Within PBE, rock-salt MgSe ([110] axis strained uniaxially by +1.5%) is found to have a hole effective mass (harmonic mean over directions) of 0.348 mₑ, a strain energy of 1.582 meV/atom and a σ (uniaxial, tension positive) of 1.556 GPa.

Within LDA, wurtzite BeO (P63mc) (at 5 GPa) is found to have a calculated VBM–CBM gap of 8.27 eV. In the lab, BeO (P63mc) at ambient pressure shows a band gap of 10.6 eV.

rock-salt HfN (Fm$\bar{3}$m) (under 20 GPa) was studied in r2SCAN, where its bulk resistivity at room temperature equals 11.5 μΩ-cm. Experiment gives HfN (fcc, Fm-3m) at ambient pressure a resistivity of 33 μΩ cm.

wurtzite BP ((11$\bar{2}$0)-plane biaxial strain: +2.4%) was studied in PBEsol, where its bulk modulus equals 143 GPa. As measured, unstrained BP (F-43m) has a bulk modulus of 172 GPa.

γ-MoC (P-6m2) was studied in r2SCAN, where its ΔH$_f$ equals -0.22 eV atom⁻¹. In the lab, it shows a formation enthalpy of -8.4 kJ/mol, or -0.0435 eV/atom (simple hexagonal, 298 K).

Within PET-OMat-S (machine-learned potential), Ta2NbCN2 (P3m1) (remark: without LO-TO splitting) is found to have a highest optical phonon frequency at Γ of 664 cm⁻¹.

Within r2SCAN, half-Heusler NiMgSb is found to have a mean density of states in a window of roughly ±0.2 eV centred on E$_F$ of 0.461 states/eV per atom and an average Fermi velocity of 6.977 10⁵ m/s.

stannite ZnCu$_2$GeSe$_4$ was studied in PET-OMAD-S (machine-learned potential), where its bulk modulus equals 67 GPa.

Within r2SCAN, VTa$_2$N$_3$ (P$\bar{6}$) is found to have an elastic stiffness constant C$_{44}$ of 177.1 GPa, a Drude ħω_p (rms average over x, y and z) of 2.787 eV, an ab-plane unscreened plasma frequency of 2.810 eV, a free-carrier plasma energy in the c direction of 2.740 eV, a bulk resistivity × MFP, directional mean of 31.76 10⁻¹⁶ Ω m² and a basal-plane ρλ of 30.05 10⁻¹⁶ Ω m².

Within r2SCAN, MoTiN (P3m1) (constrained to the TiMoC lattice) is found to have a basal-plane ρλ of 10.79 10⁻¹⁶ Ω m² and a product of resistivity and electron mean free path along the c direction of 9.791 10⁻¹⁶ Ω m².

Within EAM (force field), TaW3 (Pm-3m) (on the lattice of TaCo3) is found to have a lowest zone-center optical phonon frequency (negative if imaginary) of 203.3 cm⁻¹.

Within PBEsol, Cr3Si-type RhNb$_3$ (remark: doubtful) is found to have a mean density of states in a window of roughly ±0.2 eV centred on E$_F$ of 0.768 states/eV per atom.

B$_2$NP (P3m1) ([1$\bar{1}$00] axis strained uniaxially by +0.8%) was studied in PET-OMAD-S (machine-learned potential), where its V/N equals 8.7 Å3/atom.

AlInP$_2$ (P3m1) ((0001)-plane biaxial strain: -3%) was studied in PBE, where its hole effective mass (harmonic mean over directions) equals 0.296 mₑ, its strain energy equals 21.50 meV/atom and its mean in-plane stress σ$_∥$ (positive = tensile) equals -5.061 GPa.

Al$_2$AgTi (P4/mmm) was studied in r2SCAN, where its elastic Debye temperature θ$_D$ equals 459.2 K.

Within GW (G0W0@PBE), 2H-SnS$_2$ (P$\bar{3}$m1) is found to have a calculated E$_g$ (direct) of 2.471 eV. As measured, it has a smallest direct gap of 2.88 eV (CdI2 type (C6), direct transition, optical absorption).